Benchmark for NaZn4As3 (R-3m)

### Lattice constant c
| source | value | notes |
|---|---|---|
| DFT-PBEsol | 32.54 Å | calculated |
| hybrid DFT (HSE06) | 32.95 Å | calculated |
| lab | 32.86 Å | 200 K, diffraction |

### Volume
| source | value | notes |
|---|---|---|
| r2SCAN+rVV10 | 19.85 Å³/atom | calculated |
| DFT (r2SCAN) | 20.21 Å³/atom | calculated |
| PET-MAD-S 1.6 (machine-learned potential) | 20.1 Å³/atom | calculated |
| PET-OMAD-S (machine-learned potential) | 19.86 Å³/atom | calculated |
| DFT-PBEsol | 19.88 Å³/atom | calculated |
| PET-OMat-S (machine-learned potential) | 21.15 Å³/atom | calculated |
| hybrid DFT (HSE06) | 20.58 Å³/atom | calculated |
| DFT-PBE | 20.97 Å³/atom | calculated |
| optB86b-vdW | 20.43 Å³/atom | calculated |
| lab | 20.61 Å³/atom | 200 K, diffraction |

### Lattice constant a
| source | value | notes |
|---|---|---|
| DFT-PBEsol | 4.12 Å | calculated |
| hybrid DFT (HSE06) | 4.16 Å | calculated |
| lab | 4.169 Å | 200 K, diffraction |